Q: What does r2SCAN meta-GGA give for Si substituting for P in ZnSnPSb in Cc (25% Si)?
A: The a-axis lattice constant is 8.417 Å, the lattice parameter b is 8.467 Å, the c lattice constant is 7.336 Å, the ⟨d_NN⟩ (dopant site, 4-fold coordination) is 2.492 Å and the ΔV_atom/V_atom is 0.588 %.

Q: What does HSE06 hybrid DFT give for V_Te⁰ in a sheet of germanium telluride (32-atom host supercell, Te-rich regime) (remark: doubtful: it includes the strain energy of another functional's geometry)?
A: The defect formation enthalpy ΔH_f is 2.35 eV.

Q: What does r2SCAN meta-GGA give for a Pt₄Ag(101̄1) slab in R3̄m, no. 166 (9.5-Å-thick slab)?
A: The density of electronic states g(E) within roughly 0.2 eV on either side of the Fermi level is 1.263 states/eV per atom.

Task: estimate the HSE06 hybrid DFT result for a K₂RuCl₄Br₂(101) slab in I4/mmm, no. 139 (11.4-Å-thick slab).
Answer: maximum local spin moment 1.563 μ_B

Q: What does vdW-DF-cx give for Mn₃WO₆ in R3, no. 146?
A: The maximum local spin moment is 4.387 μ_B.
In the lab, Mn3WO6 (R3) shows an ordered moment of 4.2 μB (Ni3TeO6-type, for Mn, 5 K, neutron powder diffraction).

Q: What does r2SCAN meta-GGA give for Ga₂GeS in I4̄2d, no. 122?
A: The formation energy is -0.38 eV/atom.

Q: What does r2SCAN meta-GGA give for RbNdS₂ in R3̄m, no. 166?
A: The maximum local spin moment is 2.700 μ_B.

Q: What does DFT (PBEsol) give for a neutral B vacancy in calcite-type FeBO3 in R-3c (40-atom cell)?
A: The average nearest-neighbor outward relaxation at the defect site is 0.250 Å and the maximum atomic displacement in the host lattice is 0.296 Å.

Task: estimate the HISS result for a scandium vanadate(010) slab in P2/c, no. 13 (10.4-Å-thick slab).
Answer: calculated direct band gap 4.535 eV
In the lab, bulk ScVO4 (I41/amd) shows an optical gap of 3.49 eV (77 K, lowest band of the luminescence excitation spectrum).

Q: What does HISS give for the (100) surface of ZrAuAl2 in Cmcm (10.2 Å film)?
A: The density of electronic states g(E) within roughly 0.2 eV on either side of the Fermi level is 0.433 states/eV per atom.

Task: estimate the BEEF-vdW result for Mg4Au3Cu in R-3m (remark: doubtful: it includes the strain energy of another functional's geometry).
Answer: formation energy -0.45 eV/atom

Task: estimate the r2SCAN meta-GGA result for LiPoO₂Br in P2₁/m, no. 11.
Answer: atomic volume 18.7 Å³ per atom

Task: estimate the DFT-LDA result for a LiZrRhPb(110) slab in F4̄3m, no. 216 (13.7-Å-thick slab) (remark: doubtful: it includes the strain energy of another functional's geometry).
Answer: E_surf 1.69 J/m²

Q: What does WC give for an InGaAl₂O₆(001) slab in C2/c, no. 15 (7.8-Å-thick slab)?
A: The ionization energy is 6.67 eV.

Task: estimate the DFT (PBEsol) result for the (11-20) surface of NiF3 in R-3 (7.2 Å film).
Answer: workfunction 8.29 eV

Q: What does r2SCAN+D3(BJ) give for Cu₂VS₄ in P4̄2m, no. 111?
A: The atomic volume is 20.2 Å³ per atom.